## trigonal Ge<sub>3</sub>C (space group P3m1, No. 156)
revPBE+D3(BJ) results
remark: doubtful: it includes the strain energy of another functional's geometry
formation energy: 0.5 eV per atom

## monoclinic MgCd<sub>2</sub>Zn<sub>3</sub>O<sub>6</sub> (space group C2, No. 5)
r²SCAN+D3(BJ)-ATM results
remark: doubtful: it includes the strain energy of another functional's geometry
formation energy: -1.7 eV per atom

## hexagonal ScHf<sub>4</sub>AlN<sub>2</sub> (space group P-6m2, No. 187)
SevenNet-l3i5 (machine-learned potential) results
formation energy: -1.0 eV per atom

## monoclinic Cd<sub>2</sub>P<sub>3</sub>Cl (space group C2/c, No. 15)
PET-OMat-S (machine-learned potential) results
formation energy: -0.4 eV per atom

## tetragonal Mo<sub>4</sub>FeCoB<sub>4</sub> (space group P4/m, No. 83)
SCAN results
remark: doubtful: it includes the strain energy of another functional's geometry
formation energy: -0.4 eV per atom

## hexagonal WN (space group P6<sub>3</sub>mc, No. 186)
DFT-LDA results
formation energy: -0.5 eV per atom
experimental value: WN (δ, WC-type, P-6m2): formation enthalpy = -24.5 kJ/mol (298 K)

## orthorhombic Cd<sub>2</sub>Zn<sub>2</sub>PbGeO<sub>8</sub> (space group Pmm2, No. 25)
r2SCAN meta-GGA results
formation energy: -1.4 eV per atom

## orthorhombic Mg<sub>2</sub>Ge<sub>2</sub>C<sub>2</sub>SeS (space group Fmm2, No. 42)
DFT (PBEsol) results
formation energy: 0.0 eV per atom

## triclinic In<sub>6</sub>Al<sub>4</sub>As<sub>8</sub>SbP (space group P1, No. 1)
r²SCAN+D3(BJ) results
remark: doubtful: it includes the strain energy of another functional's geometry
formation energy: -0.4 eV per atom

## cubic CsRbPdBr<sub>6</sub> (space group F-43m, No. 216)
DFT-LDA results
remark: doubtful: it includes the strain energy of another functional's geometry
formation energy: -1.4 eV per atom

## Sc8AlInN10 (space group P-1)
MACE-MPA-0 (machine-learned potential) results
formation energy: -1.6 eV per atom

## rhombohedral Zn<sub>2</sub>Ti<sub>3</sub>O<sub>8</sub> (space group R-3m, No. 166)
MACE-MPA-0 (machine-learned potential) results
formation energy: -2.6 eV per atom

## Sn3PbSe4 (space group Pm-3m)
DFT-LDA results
formation energy: -0.4 eV per atom

## tetragonal TiAg (space group P4/nmm, No. 129)
r2SCAN meta-GGA results
remark: doubtful: it includes the strain energy of another functional's geometry
formation energy: 0.0 eV per atom
experimental value: formation enthalpy = -3.199 kJ/mol, or -0.01658 eV/atom (powder, direct synthesis calorimetry)

## Al5InP2As3Sb (space group P1)
PET-MAD-S 1.6 (machine-learned potential) results
formation energy: -0.5 eV per atom

## hexagonal HfWN<sub>2</sub> (space group P-6, No. 174)
MACE-MPA-0 (machine-learned potential) results
formation energy: -0.8 eV per atom

## K2WBr2Cl4 (space group I4/mmm)
DFT (PBEsol) results
remark: doubtful: it includes the strain energy of another functional's geometry
formation energy: -1.3 eV per atom

## Cu2MnGeS4 (space group Pmn21)
DFT (PBE) results
formation energy: -0.4 eV per atom

## high quartz (SiO<sub>2</sub>)
DFT (PBEsol) results
formation energy: -2.8 eV per atom
experimental value: SiO2 (phase not stated): formation enthalpy = -3.147 eV/atom (298.15 K, solid)

## monoclinic ScNbO<sub>4</sub> (space group C2/c, No. 15)
DFT (PBE) results
formation energy: -3.0 eV per atom

## scheelite HfGeO<sub>4</sub>
revPBE results
formation energy: -2.5 eV per atom

## monoclinic HfZrN<sub>2</sub> (space group C2/m, No. 12)
DFT (PBE) results
formation energy: -1.7 eV per atom

## YAlN2 (space group R-3m)
revTPSS results
remark: doubtful: it includes the strain energy of another functional's geometry
formation energy: -1.3 eV per atom

## monoclinic HgZn<sub>2</sub>O<sub>3</sub> (space group Cm, No. 8)
AM05 results
formation energy: -1.0 eV per atom

## monoclinic YLuCl<sub>6</sub> (space group C2, No. 5)
PBE+D3(BJ) results
formation energy: -2.4 eV per atom

## rhombohedral YAlO<sub>3</sub> (space group R-3c, No. 167)
DFT-LDA results
remark: doubtful: it includes the strain energy of another functional's geometry
formation energy: -3.8 eV per atom
experimental value: YAlO3 (perovskite, Pnma): formation enthalpy = -1813.4 kJ/mol, or -3.7589 eV/atom (298 K)

## trigonal InGaPSb (space group P3m1, No. 156)
DFT (PBEsol) results
formation energy: -0.2 eV per atom

## monoclinic SnC<sub>3</sub>Si<sub>8</sub> (space group Cm, No. 8)
PET-OMat-S (machine-learned potential) results
formation energy: 0.2 eV per atom

## MgCdIn4O8 (space group F-43m)
DFT (PBE) results
formation energy: -1.7 eV per atom

## rhombohedral MgCdAlIn<sub>3</sub>S<sub>8</sub> (space group R3m, No. 160)
DFT (PBE) results
formation energy: -0.8 eV per atom

## orthorhombic MgZr<sub>2</sub>TiBi<sub>2</sub> (space group Immm, No. 71)
DFT (PBE) results
formation energy: -0.2 eV per atom

## tetragonal WGeSi (space group I4mm, No. 107)
DFT-LDA results
remark: doubtful: it includes the strain energy of another functional's geometry
formation energy: -0.2 eV per atom